{"compound": "bismuth cobalt technetium oxide (Bi₂CoTcO₆)", "space_group": "No. 15", "system": "(100) slab", "method": "r²SCAN+U", "remark": "with the H2O split", "adsorption energy of H2O on a metal or metalloid ion [eV]": -1.65, "adsorption energy of CO on a metal or metalloid ion less that of H2O [eV]": 0.59}
{"compound": "intermetallic LaAuIn", "space_group": "No. 189", "system": "neutral lanthanum-site vacancy", "method": "r²SCAN", "change of the net moment by a vacancy [μB]": 0.00}
{"compound": "intermetallic ZrTi₂Ga₅", "space_group": "No. 139", "system": "(116) slab", "method": "r²SCAN+rVV10", "work function [eV]": 4.29}
{"compound": "Ga₂SiS", "space_group": "No. 122", "method": "HSE06 with spin-orbit coupling where it matters, at 300 K", "density-of-states mass of the holes in HSE06 [mₑ]": 2.47}
{"compound": "intermetallic Sc₃Tl", "space_group": "No. 194", "method": "r²SCAN", "density [g/cm³]": 6.10, "energy above competing phases [meV/atom]": -5, "cohesive energy [eV/atom]": 3.83, "states at Fermi level [per eV per atom]": 0.87}
{"compound": "yttrium copper gold antimonide (Y₄Cu₂AuSb₈)", "space_group": "No. 115", "method": "r²SCAN+rVV10", "magnetic moment [μB/atom]": 0.00}
{"compound": "manganese orthotellurate", "space_group": "No. 148", "method": "HSE06", "volume [Å³/atom]": 12.1, "experiment": "volume 12.11 Å³/atom (293 K, diffraction)"}
{"compound": "Ni2AuSn4", "space_group": "R-3m", "method": "r²SCAN", "bulk modulus [GPa]": 101}
{"compound": "intermetallic DyZn₅", "space_group": "No. 191", "method": "r²SCAN+rVV10", "formation energy [eV/atom]": -0.35}
{"compound": "intermetallic Ti₂ReIn", "space_group": "No. 225", "system": "(331) slab", "method": "r²SCAN", "work function [eV]": 4.27}
{"compound": "intermetallic AgAu₈", "space_group": "No. 139", "method": "r²SCAN", "formation energy [eV/atom]": -0.03}
{"compound": "scandium gallium oxide (Sc₃GaO₆)", "space_group": "No. 148", "method": "r²SCAN", "density [g/cm³]": 4.39, "energy above competing phases [meV/atom]": 11, "cohesive energy [eV/atom]": 6.60}
{"compound": "calcite-type gallium borate", "method": "evGW0 from r²SCAN", "least direct gap by evGW0 [eV]": 7.58}
{"compound": "zinc beryllium oxide (ZnBeO₂)", "space_group": "No. 33", "method": "r²SCAN+rVV10", "density [g/cm³]": 4.94, "energy above competing phases [meV/atom]": 23, "cohesive energy [eV/atom]": 5.14}
{"compound": "double perovskite La₂MgSnO₆", "method": "r²SCAN, averaged at 300 K, over all directions", "mean hole mass [mₑ]": 1.89}
{"compound": "intermetallic SrPd₂In", "space_group": "No. 194", "system": "face: (0 0 1)", "method": "r²SCAN", "surface energy of the lowest termination of (001) [J/m²]": 0.44, "work function of the lowest termination of (001) [eV]": 2.49}